First-principles data

compound	symmetry	system	functional	remark	ω_max(Γ) [1/cm]	observed
YPb₂SbO₆	C2/m, No. 12	+4.5% shear deformation between [001] and [010]	PBEsol	without LO-TO splitting	724	-
TaAu₅	C2/m, No. 12	at p = 9 GPa	EAM (force field)	doubtful: it relaxed to a cell whose proportions differ from the given one's by over 8%; without LO-TO splitting	144	-
Ca3AlN3	P4/mmm	+2% uniaxial strain along [001]	WC	without LO-TO splitting	927	-
Au₂SnSTe₂	P3m1, No. 156	using the In₂SnSTe₂ cell parameters	PET-MAD-S 1.6 (machine-learned potential)	doubtful: a control may not isolate what it is meant to, or may not be quite as described; without LO-TO splitting	193	-
ordered Sn₀.₂₅Ge₀.₇₅	R-3m, No. 166	-	MACE-MPA-0 (machine-learned potential)	without LO-TO splitting	252	-
Al₆P₃SbAs₂	Cm, No. 8	-	GFN1-xTB (tight binding)	without LO-TO splitting	419	-
AgGaCl₃Br	P1, No. 1	+2% uniaxial strain parallel to [100]	r2SCAN	without LO-TO splitting	359	-
C15 TiCo2	Fd-3m	+3% biaxial strain in the (110) plane	PET-MAD-S 1.6 (machine-learned potential)	without LO-TO splitting	376	-
SrMgAg₂In₂	P-3m1, No. 164	+4.5% shear deformation between [1-100] and [0001]	PBEsol	without LO-TO splitting	199	-
ordered Cd₀.₅Zn₀.₅S₀.₇₅Te₀.₂₅	P3m1, No. 156	-	PBEsol	without LO-TO splitting	320	-
Sn₃Si₁₁	R3m, No. 160	-	PET-OMAD-S (machine-learned potential)	without LO-TO splitting	469	-
MgO₂	Pa-3, No. 205	-	PBEsol	without LO-TO splitting	906	-
CuI	P-3m1	-	HSE06+D3	without LO-TO splitting	153	CuI (F-43m): highest zone-centre phonon = 133 cm⁻¹ (single crystal, 80 K, Raman)
Sm₆IrO₁₂	R-3, No. 148	-	SevenNet-0 (machine-learned potential)	without LO-TO splitting	616	-
MgHf₂Au₃	P4/mmm, No. 123	at p = 5 GPa	HSE06	without LO-TO splitting	255	-
W₂IrRh	Cmmm, No. 65	-	PET-MAD-S 1.6 (machine-learned potential)	without LO-TO splitting	216	-
Eu₃Bi₂	P-3m1, No. 164	-	PBEsol	without LO-TO splitting	105	-
TiMo₂CN₂	P3m1, No. 156	-	PET-OMat-S (machine-learned potential)	without LO-TO splitting	700	-
InGa4Sb5	R3m	+1.2% biaxial strain in the (0001) plane	r2SCAN	without LO-TO splitting	218	-
YRu2Sb2	I4/mmm	-	HSEsol	without LO-TO splitting	279	-
antifluorite Na₂S	Fm-3m, No. 225	-	PET-OMAD-S (machine-learned potential)	without LO-TO splitting	199	-
B19 MoRh	Pmma, No. 51	-1.2% uniaxial strain parallel to [010]	HSE06	without LO-TO splitting	227	-
BaSrCrTaO6	F-43m	at 8 GPa	PBEsol	not the ground state; without LO-TO splitting	856	-
ordered Ta₀.₅Nb₀.₅W₀.₅Mo₀.₅	P4mm, No. 99	-	HSE06	without LO-TO splitting	266	-
B2 IrAl	Pm-3m, No. 221	(110) in-plane biaxial strain of +0.75%	PBEsol	without LO-TO splitting	296	-
ordered Mg₀.₂₅Cd₀.₇₅S	P-43m, No. 215	(001) in-plane biaxial strain of -0.8%	HSE06	without LO-TO splitting	332	-
MgTl₂S₄	R-3m, No. 166	using the MgTl₂Se₄ cell parameters	rVV10	without LO-TO splitting	309	-
HfS₃	P2₁/m, No. 11	+1.8% shear deformation between [100] and [010]	rVV10	without LO-TO splitting	491	unstrained HfS3 (P21/m): highest zone-centre phonon = 527 cm⁻¹ (298 K, Ag mode, Raman)
As₂S₂Se	R-3m, No. 166	-	r2SCAN+D3(BJ)	without LO-TO splitting	331	-
MgS₂	Pa-3, No. 205	(001) in-plane biaxial strain of -1%	PBEsol	without LO-TO splitting	494	-
Ba3SrGa4Si4	P-6m2	-2.25% uniaxial strain along [0001], other dimensions held	PBEsol	without LO-TO splitting	357	-
NaAuZn₂Sn	I4mm, No. 107	-	r2SCAN	without LO-TO splitting	173	-